Computed values

With WC, we obtain for bromellite (beryllia) (-1.5% uniaxial strain parallel to [0001]) a volume of 7 Å³ per atom. Measurements on unstrained BeO (P63mc) find a volume of 6.90 Å³/atom (diffraction).

With GGA-PBEsol, we obtain for YBi3O2S4 in Cm a mean electron mass of 0.21 electron masses.

With rSCAN, we obtain for rock-salt zirconium monocarbide (+2% [111] uniaxial strain, lateral dimensions fixed) a density of states within about 0.2 eV of the Fermi level of 0.136 states/eV per atom, an energy relative to the unstrained cell of 7.190 meV/atom and a uniaxial stress, positive in tension of 8.831 GPa.

Calculations on monoclinic Au2Ag8InSb in C2/m, #12 (under an applied pressure of 10 GPa) with HSE (remark: doubtful) yield a density of states within about 0.4 eV of the Fermi level of 0.195 states/eV per atom.

Calculations on trigonal TiSi3C4 in P3m1, #156 (+2.4% [1-100] uniaxial strain, lateral dimensions fixed) with r²SCAN yield a mean distance to the nearest neighbour of 1.914 Å, a shortest distance from C to its first shell of neighbours of 1.885 Å and a longest distance from C to its first shell of neighbours of 2.082 Å.

Calculations on orthorhombic CsK3Cl4 in Cmmm, #65 with HSE yield a lowest optical phonon at the zone centre (negative if imaginary) of 47.48 cm⁻¹.

Calculations on trigonal BaCa2Br6 in P-31m, #162 with TPSS yield a theoretical band gap of 5.1 eV.

Calculations on YTlSSe in P-6m2 (-3.6% uniaxial strain along [0001], other dimensions held) with HSE yield a lowest optical phonon at the zone centre (negative if imaginary) of 37.60 cm⁻¹.